First-principles data

According to DFT (r2SCAN), Ba2Sr2Ca in Immm has a log-log slope of magnetic moment versus volume of -0.01 and a modulus of hydrostatic compression of 10.8 GPa. At the r2SCAN+U level, Fe3(PO4)4 in P21/c shows a 3d-projected electron count per Fe site in the occupied bands of 5.6, an iron 3d band centre (filled states only, Fermi level at zero) of -5.87 eV, a 3p-projected electron count per P site in the occupied bands of 1.0, a phosphorus 3p band centre (filled states only, Fermi level at zero) of -5.06 eV, a 2p-projected electron count per O site in the occupied bands of 5.0 and an oxygen 2p band centre (filled states only, Fermi level at zero) of -2.97 eV. At the DFT (r2SCAN) level, Sc5Mn2C7 in Cmmm shows a partial DOS of Sc 3d states at EF per eV and Sc atom of 0.24, a partial DOS of Mn 3d states at EF per eV and Mn atom of 0.47 and a partial DOS of C 2p states at EF per eV and C atom of 0.088. At the DFT (r2SCAN) level, La2ZnIn in Fm-3m shows a site-resolved magnetic moment (La) of 0.15 μ_B, a site-resolved magnetic moment (Zn) of 0.08 μ_B and a site-resolved magnetic moment (In) of -0.05 μ_B. According to r2SCAN+rVV10, C18H17N3S2 in P21 has a Bader volume averaged over C sites of 10.6 Å^3, a Bader volume averaged over H sites of 6.3 Å^3, a Bader volume averaged over N sites of 12.4 Å^3 and a Bader volume averaged over S sites of 28.6 Å^3. At the r2SCAN+rVV10 level, InCl5 in P2/m shows a Cl–Cl nearest-neighbor distance of 2.00 Å and a distance between the nearest indium and chlorine atoms of 2.51 Å. According to hybrid DFT (HSE06), C7H6CuIN4 in C2 has a calculated band-gap energy of 2.87 eV. According to DFT (r2SCAN), ordered LaCu2Sn0.5Ge1.5 in P-4m2 has a density of states at the Fermi energy including spin-orbit interaction of 0.36 per eV per atom. At the hybrid DFT (HSE06) level, YOF in Pbca shows a calculated band-gap energy of 6.63 eV. Experiment gives YOF (R-3m) a band gap of 7.2 eV (powder). At the DFT (r2SCAN) level, Y2TaRu5Si2 in P4/mbm shows a Bader volume averaged over Y sites of 13.6 Å^3, a Bader volume averaged over Ta sites of 14.4 Å^3, a Bader volume averaged over Ru sites of 19.6 Å^3 and a Bader volume averaged over Si sites of 10.9 Å^3. At the DFT (r2SCAN) level, Zr2TiNi3PdAs4 in Pm shows a mean Bader effective charge QB of Zr of 1.61 e, a mean Bader effective charge QB of Ti of 1.45 e, a mean Bader effective charge QB of Ni of -0.14 e, a mean Bader effective charge QB of Pd of -0.62 e and a mean Bader effective charge QB of As of -0.91 e. According to DFT (r2SCAN), Sr2AgSi2 in C2/m has a 4d-projected electron count per Ag site in the occupied bands of 9.8, a silver 4d band centre (filled states only, Fermi level at zero) of -5.15 eV, a 3p-projected electron count per Si site in the occupied bands of 3.7 and a silicon 3p band centre (filled states only, Fermi level at zero) of -2.00 eV. At the r2SCAN+U level, ErFeO3 in Pnma shows a B/G of 2.14, a longitudinal elastic wave velocity (vl) of 6.30 km/s, a vt of 3.38 km/s, a Debye-averaged speed of sound of 3.78 km/s, a T_Debye of 504 K and a glass limit of κ_lat of 1.5 W m⁻¹ K⁻¹. At the r2SCAN+rVV10 level, BaLu2Se4 in Pnma shows a B/G of 1.78, a longitudinal elastic wave velocity (vl) of 3.90 km/s, a vt of 2.21 km/s, a Debye-averaged speed of sound of 2.46 km/s, a T_Debye of 243 K and a glass limit of κ_lat of 0.51 W m⁻¹ K⁻¹. At the r2SCAN shifted to the HSE06 gap level, AuScS2 in R-3m shows a no(589 nm) of 2.64 and a real part of the refractive index for E ∥ c at 589 nm of 2.95. According to DFT (r2SCAN), ReGaSi in P4/nmm has a valence-band hole effective mass within the ab plane of 0.25 m0 and an effective mass of holes in the c direction of 30 m0. According to DFT (r2SCAN), Ag4PaF10 in I4/m has a partial DOS of Ag 4d states at EF per eV and Ag atom of 2.04, a partial DOS of Pa 6d states at EF per eV and Pa atom of 0.022, a partial DOS of Pa 5f states at EF per eV and Pa atom of 0.10 and a partial DOS of F 2p states at EF per eV and F atom of 0.30. According to DFT (r2SCAN), Li3Sc2NpS6 in C2/m has an energy above hull (E_hull) of 26 meV atom⁻¹, an E_coh of 4.87 eV per atom, a mass density of 3.89 g/cm³ and a formation energy E_f calculated with spin–orbit coupling (SOC) of -1.953 eV per atom. According to r2SCAN shifted to the HSE06 gap, Sr2GaRuO6 in C2/m has a refractive index (589 nm, nearly ⊥ bc plane) of 2.52, a RI at 589 nm (41° from the c axis) of 2.53 and a refractive index at 589 nm in a direction 41° from the b axis of 2.59. According to DFT (r2SCAN), Ti2Au2In in P4/mbm has a magnetic moment per atom of 0.00 Bohr magnetons per atom. At the DFT (r2SCAN) level, ordered Mg0.5Hg0.5SiP2 in I-4 shows a r2SCAN gap without SOC of 1.80 eV. According to DFT (r2SCAN), LaRhAg in Cmcm has an unscreened intraband plasma energy of 3.39 eV, a minimum Drude plasma frequency over polarization directions of 2.70 eV, a lowest plasmon excitation energy of 10.95 eV, a Q_LSP (−ε′/ε″) at 633 nm of 0.09, an αs (opaque sample) of 44 % and a T_vis of a 10 nm film of 28 %. At the r2SCAN+rVV10 level, Ta3S8Br6 in P-1 shows an energy above hull (E_hull) of 8 meV atom⁻¹, an E_coh of 4.29 eV per atom, a mass density of 4.82 g/cm³ and a formation energy E_f calculated with spin–orbit coupling (SOC) of -0.841 eV per atom. At the r2SCAN+rVV10 level, Rb2MnTe2 in Ibam shows an elastic constant C11 of 29.5 GPa, an elastic constant C12 of 13.8 GPa, an elastic constant C13 of 12.4 GPa, an elastic constant C22 of 36.6 GPa, an elastic constant C23 of 7.0 GPa and an elastic constant C33 of 42.7 GPa.